DFT results

monoclinic palladium diselenide by HSE → calculated band gap Eg 0.70 eV [experiment: PdSe2 (orthorhombic, Pbca): band gap 0.4 eV (polycrystal, thermal gap, p-type)]
spinel zinc gallate in Fd-3m by HSE → calculated band gap Eg 4.39 eV
perovskite sodium antimonate in Pnma by HSE → calculated band gap Eg 3.02 eV [experiment: NaSbO3 (ilmenite, R-3): band gap 3.6 eV]
Zn2As2O7 (zinc pyroarsenate) in C2/c by HSE → calculated band gap Eg 4.18 eV
La2SrTe4 in I-42d by HSE → calculated band gap Eg 1.92 eV
CaGe4O9 in C2 by r2SCANh → calculated band gap Eg 5.03 eV
La2O4Zn in Cmce by HSE → calculated band gap Eg 3.53 eV
Al2MgN4Si in I-42m by DD-RSH-CAM → calculated band gap Eg 5.50 eV
stannite copper zinc silicon selenide by TASK → calculated band gap Eg 1.40 eV [experiment: Cu2ZnSiSe4 (wurtz-stannite, Pmn21): band gap 2.15 eV (indirect, E perpendicular to c, extrapolated to 0 K)]
Rb2SnO3 in Cmcm by HSE → calculated band gap Eg 4.01 eV
Br2Pb2Te in C2/m by HSEsol → calculated band gap Eg 1.87 eV
MgHfO3 in R-3 by DD-r2SCANH with spin-orbit coupling → calculated band gap Eg 8.05 eV
Be2MgSe3 in Cmc21 by HSE → calculated band gap Eg 4.37 eV
In3AlO6 in R-3 by DD-r2SCANH with spin-orbit coupling → calculated band gap Eg 4.44 eV
HgNaSr in I4/mmm by r2SCAN+rVV10 → calculated band gap Eg 0.00 eV
AlBMgO4 in Ccc2 by HSE → calculated band gap Eg 6.53 eV
LaNiO6RuSr in Pc by r²SCAN → calculated band gap Eg 1.29 eV
Ag2ZnSnTe3Se in Cm by HSE → calculated band gap Eg 0.39 eV
zinc-blende cobalt monoxide in F-43m by HSE → calculated band gap Eg 2.36 eV
scheelite-type thorium germanate by DD-RSH-CAM with spin-orbit coupling → calculated band gap Eg 7.46 eV
AlC2Nb4 in P63/mmc by GGA-PBEsol → calculated band gap Eg 0.00 eV
K3SbSe4 (potassium tetraselenoantimonate) in R3c by r2SCAN+rVV10 → calculated band gap Eg 1.76 eV
Tl2CS3 (thallium(I) trithiocarbonate) in C2/c by HSE → calculated band gap Eg 2.87 eV
Cu3Gd3Sb4 in I-43d by HSE → calculated band gap Eg 0.45 eV
LiNb3O8 (lithium triniobate) in P21/c by r²SCAN → calculated band gap Eg 3.60 eV [experiment: band gap 3.76 eV (powder, diffuse reflectance)]
As3In4Te in I-42m by r²SCAN → calculated band gap Eg 0.00 eV
Cd2InMo3Se8 in R-3m by HSE → calculated band gap Eg 1.58 eV
AsO5P in P212121 by DD-r2SCANH with spin-orbit coupling → calculated band gap Eg 6.49 eV
Fe5Pt3 in P4/mmm by r²SCAN → calculated band gap Eg 0.00 eV
In2TiO5 in Pnma by G0W0 with spin-orbit coupling → calculated band gap Eg 3.80 eV
CaLa2Se4 in I-42d by HSE → calculated band gap Eg 2.57 eV
Ba2P2Se6 (barium hexaselenohypodiphosphate) in P21/c by HSE → calculated band gap Eg 3.17 eV